formula, space group, system, experimental value, theory, remark, result
ordered In0.25Al0.75As, Pmm2, -, -, SevenNet-l3i5 (machine-learned potential), -, volume 25.1 Å³/atom
rocksalt YS, -, -, "bulk modulus 96.95 GPa (single crystal, from ultrasonic single-crystal elastic constants)", LDA, -, bulk modulus 111 GPa
PbHg3Te4, P-43m, -, -, LDA, -, volume 36.5 Å³/atom
Sc3Ru2In3, P-62m, -, -, PET-MAD-S 1.6 (machine-learned potential), -, lowest optical phonon at the zone centre (negative if imaginary) 71.58 cm⁻¹
Co2FeGa, P4/mmm, -, -, LDA, -, density of states within about 0.2 eV of the Fermi level 0.546 states/eV per atom; mean Fermi velocity 3.360 10⁵ m/s; spin polarisation near the Fermi level 0.34 %; largest spin moment on one atom 2.598 μB
ScCuSSe, P3m1, -, -, HSE06, -, calculated smallest direct gap 2.355 eV; hole mass (harmonic mean over directions) 0.619 m_e
InS, Pnnm, -1.6% biaxial strain in the (001) plane, unstrained InS (Pnnm): volume 23.29 Å³/atom (diffraction), PET-MAD-S 1.6+D3(BJ) (machine-learned potential), -, volume 23.3 Å³/atom
CsGeSbI6, P312, under 4 GPa pressure, -, HSE06, without LO-TO splitting, highest zone-center phonon 181 cm-1
AgCuBi, I4mm, -, -, MS-PBEl, -, density of states within about 0.2 eV of the Fermi level 0.284 states/eV per atom; mean Fermi velocity 11.00 10⁵ m/s
CuAu-ordered Ga0.5Al0.5N, -, -, -, PBEsol, doubtful: two programs disagree under PBEsol, lattice thermal conductivity along the c axis at 300 K 110.4 W/(m K)
1T-HfS2, -, -0.75% (0001) biaxial strain, "unstrained HfS2 (1T, P-3m1): highest zone-centre phonon 340.2 cm⁻¹ (300 K, Raman scattering)", rev-vdW-DF2, without LO-TO splitting, highest zone-center phonon 332 cm-1
AuAlSeS, P-1, -, -, rMS-RPBEl, -, hole mass (harmonic mean over directions) 0.409 m_e; energy of mixing from AuAlS2 and AuAlSe2 in the C2/c structure 16.45 meV/atom
In4AlAs2P3, Imm2, -, -, AM05, -, hole mass (harmonic mean over directions) 0.114 m_e
TiVGe, P4/nmm, -, -, PET-OMat-S (machine-learned potential), -, volume 15.2 Å³/atom
CaMgSb, I4/mmm, -, -, optB88-vdW, -, formation energy -0.83 eV/atom
InSbO4, C2/m, -, -, r2SCAN, -, mean distance from the In site to its 6 nearest neighbours 2.186 Å